DFT results

PBEsol run on delta-AuSn (P63/mmc), +1.5% uniaxial strain along [0001] finished: theoretical band gap = 0.0 eV [experiment: unstrained AuSn (B8_1, P63/mmc): band gap = 0 eV (a metal, no gap)]
RS-DDH run on Rb2SnCl4 (C2/m) finished: theoretical band gap = 4.6 eV
HSE06 run on CuRbGe2 (P4_2/mmc) (remark: doubtful: two programs disagree under PBEsol) finished: theoretical band gap = 1.2 eV
rev-vdW-DF2 run on TaMoSe4 (C2/m) finished: theoretical band gap = 0.0 eV
r²SCAN run on Al4CuRh (C2/m) finished: theoretical band gap = 0.0 eV
PBEsol+DMFT run on In3AlRh2Ir2Fe4Hf4 (Fmm2) finished: theoretical band gap = 0.0 eV
LDA run on rutile-type ZrO2 (P42/mnm) finished: theoretical band gap = 3.5 eV [experiment: ZrO2 (phase not stated): band gap = 5.8 eV (indirect)]
HSE06 run on Cu2ZnSnS4 (Pmn21), -1.2% biaxial strain in the (010) plane finished: theoretical band gap = 1.4 eV
HSE06+D3(BJ) run on C5H10CdN4O4S2 (P2_12_12_1), at p = 4 GPa finished: theoretical band gap = 5.2 eV
r2SCAN0 run on Rb2TiClBr5 (I4mm) finished: theoretical band gap = 3.7 eV
PBEsol run on CaCuO2 (Cmmm), -3% biaxial strain in the (010) plane finished: theoretical band gap = 0.0 eV [experiment: unstrained CaCuO2 (P4/mmm): band gap = 1.5 eV]
r²SCAN run on ZnSr3O4 (Pm-3m) finished: theoretical band gap = 0.4 eV
SG4 run on Au7LuCa2P3 (I-4m2) finished: theoretical band gap = 0.0 eV
HSE06 run on SrNaSb (P6_3/mmc), +1% [1-100] uniaxial strain finished: theoretical band gap = 0.3 eV
TPSS run on Ge4Zn2O4Br3Cl (P1), at p = 8 GPa finished: theoretical band gap = 1.9 eV
HSE06 run on Rb3KCa2Pb2 (Pm), +1% biaxial strain in the (100) plane finished: theoretical band gap = 0.0 eV
HSE06 run on Al2InB2As5 (P1), P1 ordering, 63% unlike pairs finished: theoretical band gap = 1.2 eV
HSE06 run on Nb2WSi3C6 (P3m1), +2% uniaxial strain along [1-100], other dimensions held finished: theoretical band gap = 0.0 eV
HISS run on AlB2-type MnB2 (P6/mmm), under +3.38% shear between [1-100] and [0001] finished: theoretical band gap = 0.0 eV [experiment: unstrained MnB2 (P6/mmm): band gap = 0 eV (a metal, no gap)]
r2SCAN-L run on TiTaGe (I4/mmm) finished: theoretical band gap = 0.0 eV
PBEsol+DMFT run on YMnFeSi2 (F222), at 12 GPa finished: theoretical band gap = 0.0 eV
HSE06+D3(BJ) run on Hf3SSeTe4 (P3m1), -0.8% biaxial strain in the (0001) plane finished: theoretical band gap = 0.0 eV
PBE0 run on C3H5N9 (P-1), at p = 4.5 GPa finished: theoretical band gap = 5.0 eV
r²SCAN run on Mg4La2AuAg (Amm2), +2.4% biaxial strain in the (010) plane finished: theoretical band gap = 0.0 eV
HSE06 run on AlInGe2O7 (C2/m) finished: theoretical band gap = 4.2 eV
PBEsol run on In2AlCu3Y3 (Amm2), Amm2 ordering, 67% unlike pairs finished: theoretical band gap = 0.0 eV
PBEsol run on antiperovskite InLa3O finished: theoretical band gap = 0.0 eV [experiment: band gap = 0 eV (perovskite, a metal, no gap)]
r2SCAN+SOC run on Ru2SrO6 (P6_3/mcm) finished: theoretical band gap = 0.0 eV [experiment: Ru2SrO6 (P-31m): band gap = 0.4 eV (single crystal, 10 K, Ru L3 RIXS)]
HSE06@PBE run on CdSnSe2, 2D sheet finished: theoretical band gap = 1.2 eV
optB88-vdW run on C22H24S2 (P-1), at 2 GPa finished: theoretical band gap = 2.6 eV
r²SCAN run on Fe6BSi2 (P-62m) finished: theoretical band gap = 0.0 eV
vdW-DF-cx run on GaAl6NAs6 (Cm), on the lattice of GaAl6NP6 finished: theoretical band gap = 0.4 eV